First-principles data

compound; symmetry; case; experimental value; functional; remark; result
RbLiTa2O6; R32; -; -; DFT-PBE; doubtful: it includes the strain energy of another functional's geometry; ΔH_f -2.55 eV/atom
SmGdLu2S6; P21/m; -; -; PBE+U; -; ΔH_f -2.37 eV/atom
cubic Fe; P4₁32, No. 213; -; Fe (Im-3m): volume = 11.77 Å³/atom (300 K, diffraction); MEAM (force field); -; mean atomic volume 12.0 A^3/atom
orthorhombic Si₄C₃Ge; Amm2, No. 38; uniaxial ε_[010] = +2.4%, ε_⊥ = 0; -; SevenNet-0 (machine-learned potential); -; "energy difference ΔE with respect to the unstrained lattice 5.691 meV atom⁻¹; uniaxial tensile stress (negative in compression) 5.895 GPa"
monoclinic MoSnTe₄; P2/m, No. 10; -; -; optB88-vdW; -; frequency of the lowest Γ-point optical mode (negative values denote imaginary frequencies) 32.89 cm^-1
β-SiC; -; -; smallest direct gap = 6.0 eV (3C, 298 K); GFN1-xTB (tight binding); -; theoretical min. direct gap 3.830 eV
cubic Mg₄Al₆O₁₂S; I4̄3m, No. 217; -; -; DFT-PBE; without LO-TO splitting; ω_max(Γ) 814 cm^-1
cubic perovskite RbPbCl₃; Pm3̄m, No. 221; pressurized to 0.5 GPa; -; GLLB-SC; -; hole eff. mass (directional harmonic avg.) 0.218 mₑ
rhombohedral GaAlO₃; R32, No. 155; (101̄0) plane strained biaxially by -3.6%; GaAlO3 (alloy, R-3c): band gap = 6.45 eV (film, XPS energy-loss onset); HSE06@PBE; -; theoretical min. direct gap 5.806 eV
monoclinic ordered Si₀.₃₇₅Ge₀.₆₂₅; Pm, No. 6; -; -; DFT-HSE06; -; theoretical energy band gap 0.86 eV
NbS₂; -; 2D form; -; DFT-PBE; -; "DOS near E_F (about ±0.2 eV) 0.888 states/eV per atom; average two-dimensional elastic modulus E_2D 88.38 N/m"
rhombohedral MgCd₃SSe₃; R3m, No. 160; -; -; optB88-vdW; -; hole eff. mass (directional harmonic avg.) 0.274 mₑ